Computed values

## Sr8Ca15ScSb16 in Cm
HSE06 results
formation enthalpy: -1.1 eV per atom

## BiRu2O6 in P-31m
r2SCAN results
formation enthalpy: -1.2 eV per atom

## pyrochlore calcium pyroniobate
r2SCAN results
formation enthalpy: -3.2 eV per atom
experimental value: Ca2Nb2O7 (P21): formation enthalpy = -3346 kJ/mol (298.15 K)

## CuCd2InS4 in I-4
HSE06 results
formation enthalpy: -0.7 eV per atom

## CaZn3O4 in Pm-3m
r2SCAN results
formation enthalpy: -1.9 eV per atom

## LuMoO4 in P-1
r2SCAN results
formation enthalpy: -2.8 eV per atom

## WMoO6 in Amm2
r2SCAN results
formation enthalpy: -2.2 eV per atom

## AgHg2InTe4 in I-42m
r²SCAN+rVV10 results
formation enthalpy: -0.2 eV per atom

## CeFeSi in P4/nmm
r2SCAN results
formation enthalpy: -0.5 eV per atom

## Ba8CrRh7F40 in P-1
HSEsol results
formation enthalpy: -2.9 eV per atom

## Mg2Ir5AlB2 in P4/mbm
r2SCAN results
formation enthalpy: -0.7 eV per atom

## Ni4SnSb12 in Im-3
r²SCAN+rVV10 results
formation enthalpy: -0.1 eV per atom

## Y5Se2 in C2/c
r2SCAN results
formation enthalpy: -1.0 eV per atom

## Y8RhPd8Bi7 in F-43m
r2SCAN results
formation enthalpy: -0.9 eV per atom

## SrCd2Ge2 in I4/mmm
r2SCAN results
formation enthalpy: -0.4 eV per atom

## antimony trisulfide (Sb2S3) in R-3m
HSE06+D3 results
formation enthalpy: -0.2 eV per atom
experimental value: Sb2S3 (amorphous, orange): formation enthalpy = -36 kcal/mol (298 K)